{"compound": "cubic CdRhNiSn", "space_group": "No. 216", "method": "rMS-RPBEl", "density of states within about 0.2 eV of the Fermi energy [states/eV per atom]": 0.671, "mean magnitude of the group velocity on the Fermi surface [10⁵ m/s]": 5.067}
{"compound": "tetragonal RbNa2BN2", "space_group": "No. 139", "method": "PBEsol+D3(BJ)", "Debye temperature from elastic wave velocities [K]": 336.5}
{"compound": "cubic HfPdAgSn", "space_group": "No. 216", "system": "same cell size and shape as HfPdAgAl", "method": "MS-PBEl", "density of states within about 0.2 eV of the Fermi energy [states/eV per atom]": 0.312, "mean magnitude of the group velocity on the Fermi surface [10⁵ m/s]": 7.422}
{"compound": "monoclinic InAlTe3", "space_group": "No. 11", "system": "same cell size and shape as BiAlTe3", "method": "r²SCAN", "average nearest-neighbor distance [angstrom]": 2.714, "average In-site bond length (6 nearest neighbors) [angstrom]": 3.098}
{"compound": "orthorhombic BiGaO3", "space_group": "No. 54", "method": "r2SCAN+D4", "volume [Å³ per atom]": 13.7}
{"compound": "tetragonal LaGa2Sb", "space_group": "No. 123", "method": "HSE", "density of states within about 0.2 eV of the Fermi energy [states/eV per atom]": 0.324}
{"compound": "HgCaC4N4S4", "space_group": "I-4", "method": "r2SCAN+SOC", "volume [Å³ per atom]": 20.2}
{"compound": "In3AlP2Sb2", "space_group": "Pm", "method": "MACE-MPA-0 (machine-learned potential)", "bulk modulus B [GPa]": 56}
{"compound": "Sn3Ge4C", "space_group": "P3m1", "system": "+2% uniaxial strain along [0001]", "method": "PET-OMAD-S (machine-learned potential)", "lowest q = 0 optical phonon frequency ν_opt (minus sign if imaginary) [cm⁻¹]": 27.77}
{"compound": "orthorhombic Zn3SSeTe", "space_group": "No. 44", "method": "r2SCAN0", "calculated min. direct gap [eV]": 3.071}
{"compound": "tetragonal CoSn2", "space_group": "No. 140", "method": "r²SCAN", "basal-plane resistivity due to electron-phonon scattering at room temperature [μΩ·cm]": 10.42, "ρ_c (phonon-limited, 300 K) [μΩ·cm]": 21.47, "λ": 0.237, "electron mean free path (EMFP) at room temperature [nm]": 12.37}
{"compound": "hexagonal VRh3", "space_group": "No. 194", "method": "WC", "remark": "doubtful: it includes the strain energy of another functional's geometry", "heat of formation [eV per atom]": -0.40}
{"compound": "half-Heusler MgPtSn", "method": "GGA-PBEsol", "bulk modulus B [GPa]": 102}
{"compound": "triclinic AlAsS3Se", "space_group": "No. 1", "method": "DD-RSH-CAM", "calculated min. direct gap [eV]": 3.135}
{"compound": "orthorhombic ordered Mg0.25Zn0.75S", "space_group": "No. 38", "method": "B3PW91", "calculated min. direct gap [eV]": 3.918, "measured": "Mg0.25Zn0.75S (alloy, P63mc): band gap 3.95 eV (film, 300 K, optical transmission)"}
{"compound": "orthorhombic Si2Ge3C", "space_group": "No. 44", "system": "+0.75% shear deformation between [010] and [100]", "method": "GFN1-xTB (tight binding)", "remark": "without LO-TO splitting", "highest Γ-point phonon frequency [cm⁻¹]": 498}
{"compound": "WSTe", "space_group": "F-43m", "system": "on the lattice of SnSTe", "method": "r²SCAN", "lowest q = 0 optical phonon frequency ν_opt (minus sign if imaginary) [cm⁻¹]": -98.62}
{"compound": "Co2SbAsTe2", "space_group": "P21", "method": "r2SCAN+rVV10", "average electron effective mass [m_e]": 2.74}
{"compound": "rhombohedral BaTiO3", "method": "HSE", "calculated band-gap energy [eV]": 3.97, "measured": "BaTiO3 (tetragonal perovskite): band gap 3.2 eV (approximate value)"}
{"compound": "tetragonal ZnAl2GeN4", "space_group": "No. 121", "method": "N12", "volume [Å³ per atom]": 10.6}
{"compound": "La3SnC", "space_group": "Imm2", "system": "on the lattice of La3SnO", "method": "SG4", "density of states within about 0.2 eV of the Fermi energy [states/eV per atom]": 0.797}
{"compound": "YSc2AlN4", "space_group": "Pmmm", "method": "PBE0", "calculated band-gap energy [eV]": 1.93}
{"compound": "L11 PdAg", "space_group": "No. 166", "method": "r2SCAN+D3(BJ)-ATM", "density of states within about 0.2 eV of the Fermi energy [states/eV per atom]": 0.443, "mean magnitude of the group velocity on the Fermi surface [10⁵ m/s]": 6.869, "unscreened plasma energy averaged over polarisation directions [eV]": 6.491, "ω_p (basal plane) [eV]": 6.667, "unscreened plasma frequency along c [eV]": 6.123, "direction-averaged ρλ [10⁻¹⁶ Ω m²]": 9.397}
{"compound": "NiAs-type TiSe", "system": "+2% equibiaxial strain in (11-20), other strain components zero", "method": "DFT-LDA", "density of states within about 0.2 eV of the Fermi energy [states/eV per atom]": 0.684, "ΔE vs. the undeformed cell [meV atom⁻¹]": 12.99, "half-trace of the in-plane stress tensor (compression negative) [GPa]": 6.195}
{"compound": "Zn2SnPbSb4", "space_group": "I-4", "system": "at 1.5 GPa", "method": "r²SCAN", "lowest q = 0 optical phonon frequency ν_opt (minus sign if imaginary) [cm⁻¹]": 39.40}
{"compound": "cubic Mn2RhIn", "space_group": "No. 216", "method": "r²SCAN", "remark": "not the ground state", "density of states within about 0.2 eV of the Fermi energy [states/eV per atom]": 0.312, "mean magnitude of the group velocity on the Fermi surface [10⁵ m/s]": 6.558, "spin polarization near the Fermi level [%]": 31.73, "largest local spin magnetic moment μ_spin [μ_B]": 4.065}
{"compound": "TiRh4Zn2Mg", "space_group": "P4/mmm", "system": "on the lattice of TiRh4Zn2Al", "method": "r²SCAN", "electron-phonon resistivity at 300 K [μΩ·cm]": 8.5}
{"compound": "Cd6S3Se2Te", "space_group": "P31m", "method": "GGA-PBEsol", "lowest q = 0 optical phonon frequency ν_opt (minus sign if imaginary) [cm⁻¹]": 35.12, "average κ_L at room temperature [W/mK]": 4.840, "in-plane (⊥ c) lattice thermal conductivity at room temperature [W/mK]": 4.802, "lattice thermal conductivity κ_L along c at room temperature [W/mK]": 4.915, "κ_l,avg (300 K, no isotope scattering) [W/mK]": 4.917}
{"compound": "tetragonal MnZnO2", "space_group": "No. 115", "method": "vdW-DF-cx", "volume [Å³ per atom]": 12.5}
{"compound": "triclinic AgAl7", "space_group": "No. 2", "method": "DFT-LDA", "density of states within about 0.2 eV of the Fermi energy [states/eV per atom]": 0.346}
{"compound": "FeNiP", "space_group": "P4/nmm", "method": "r²SCAN", "heat of formation [eV per atom]": -0.34}
{"compound": "Ru2Pt", "space_group": "P-6m2", "method": "DFT-LDA", "density of states within about 0.2 eV of the Fermi energy [states/eV per atom]": 1.039}